Computed values

Mg2TiO4 [C2]; r²SCAN; volume 10.7 Å³/atom
monoclinic AgPd₂F₅ [C2/m]; r²SCAN; volume 14.3 Å³/atom
orthorhombic LiEu₃SiO₄Cl₃ [Pmna]; r²SCAN; volume 18.5 Å³/atom; vs experimental value: volume = 18.88 Å³/atom (diffraction)
rhombohedral Na₃CuFe₃O₈ [R-3m]; r2SCAN+U; volume 11.0 Å³/atom